Simulation summary

Task: estimate the DFT-LDA result for rhombohedral rhenium trioxide (ReO$_{3}$) in R$\bar{3}$m.
Answer: crystal density 7.374 g/cm^3
Experiment gives ReO3 (cubic, Pm-3m) a density of 7.424 g/cm³ (293 K, X-ray density).

Task: estimate the PET-OMAD-S+D3(BJ) (machine-learned potential) result for monoclinic W$_{2}$Mo$_{2}$Te$_{5}$Se$_{3}$ in Cm.
Answer: G$_{VRH}$ 45.91 GPa and E$_{VRH}$ 112.5 GPa

Task: estimate the GGA-PBEsol result for a substitutional Ga impurity at the Ge site (4-fold site) in orthorhombic Sn$_{3}$Ge$_{3}$N$_{8}$ in Imm2 (substitution level 1/6) (remark: doubtful).
Answer: substitutional energy 0.31 eV

Task: estimate the HSE06@PBE result for the (110) surface of zinc-blende ZnSe in F-43m (11.9 Å film).
Answer: VBM depth below vacuum 6.34 eV
Experiment gives it an ionisation energy of 6.82 eV ((110) face).